* tetragonal Be2SiC2 (P42/nmc, No. 137): r2SCAN meta-GGA computed VBM–CBM gap 1.25 eV
* NaSr4GdYAl(BO3)6 (P1): r2SCAN meta-GGA computed VBM–CBM gap 4.31 eV
* hexagonal KSc9Zr4O2 (P-6m2, No. 187): r2SCAN meta-GGA computed VBM–CBM gap 0.00 eV
* monoclinic EuIn2Ga8HfF36 (C2, No. 5): r2SCAN meta-GGA computed VBM–CBM gap 0.00 eV
* triclinic (NH4)2ThW6(S2)6(S6)S2Br8Cl6 (P-1, No. 2): HSE06+D3 computed VBM–CBM gap 3.03 eV
* chalcopyrite AgFeSe2: HSE06 hybrid DFT computed VBM–CBM gap 1.69 eV; vs expt.: band gap = 0.23 eV (chalcopyrite)
* wurtzite-stannite Ag2HgSnS4: HSE06 hybrid DFT computed VBM–CBM gap 1.03 eV; vs expt.: band gap = 1.32 eV (wurtzite-stannite)
* rhombohedral RbNaO (R-3m, No. 166): HSE06 hybrid DFT computed VBM–CBM gap 2.46 eV
* rhombohedral MgIn2Ti(BO3)4 (R-3, No. 148): HSE06 hybrid DFT computed VBM–CBM gap 3.46 eV
* orthorhombic Cd2Zn2PSe2Br (P2221, No. 17): r2SCANh computed VBM–CBM gap 2.02 eV
* CsAt (Pm-3m): r2SCAN+rVV10 computed VBM–CBM gap 3.57 eV
* hexagonal K5AgP2 (P63/mmc, No. 194): r2SCAN meta-GGA computed VBM–CBM gap 0.84 eV
* cubic ThPtSn (F-43m, No. 216): HSE06 hybrid DFT computed VBM–CBM gap 1.08 eV
* orthorhombic Bi2ZrO5 (Pnma, No. 62): HSE06 hybrid DFT computed VBM–CBM gap 2.46 eV
* Ca16Hf15TeO48 (P1): HSE06 hybrid DFT computed VBM–CBM gap 4.13 eV
* tetragonal TiWO5 (P4/n, No. 85): r2SCAN+U+rVV10 computed VBM–CBM gap 3.14 eV
* orthorhombic ZnSnN2 (Pna21, No. 33): HSE06 hybrid DFT computed VBM–CBM gap 1.35 eV
* orthorhombic Ti2GaAl4Ge (Cmmm, No. 65): DFT (PBEsol) computed VBM–CBM gap 0.00 eV
* Ba2AcSF5 (P4/nmm): HSE06 hybrid DFT computed VBM–CBM gap 3.33 eV
* Co3Rh4Ge (I4/mmm): r2SCAN meta-GGA computed VBM–CBM gap 0.00 eV
* triclinic ordered In0.5Ga0.125Al0.375P (P1, No. 1): HSE06 hybrid DFT computed VBM–CBM gap 2.36 eV
* monoclinic Ba3PO2N2H (P21/c, No. 14): HSE06 hybrid DFT computed VBM–CBM gap 3.67 eV
* keatite (SiO2): DD-r2SCANH computed VBM–CBM gap 10.40 eV; vs expt.: SiO2 (amorphous): band gap = 8.9 eV (approximate)
* orthorhombic RhTaO4 (Pna21, No. 33): HSE06 hybrid DFT computed VBM–CBM gap 2.91 eV
* monoclinic CuIn17Sb6S36 (Pm, No. 6): HSEsol computed VBM–CBM gap 0.79 eV
* triclinic BiCu15CdZn8Ge7S32 (P1, No. 1): r2SCANh computed VBM–CBM gap 1.35 eV
* Th7Ge2S6 (Fm-3m): r2SCAN meta-GGA computed VBM–CBM gap 0.00 eV
* Ag7MgAl7RuF32 (P1): HSE06 hybrid DFT computed VBM–CBM gap 3.04 eV
* rhombohedral Os3S8 (R-3, No. 148): r2SCAN meta-GGA computed VBM–CBM gap 0.00 eV
* BaTa2S4 (Pbcm): HSE06 hybrid DFT computed VBM–CBM gap 0.96 eV
* Cu2GaAlO4 (Pbcn): HSE06 hybrid DFT computed VBM–CBM gap 2.98 eV; vs expt.: CuAl0.5Ga0.5O2 (alloy, R-3m): band gap = 2.84 eV (optical absorption)
* monoclinic ScBO3 (C2/c, No. 15): HSE06 hybrid DFT computed VBM–CBM gap 6.24 eV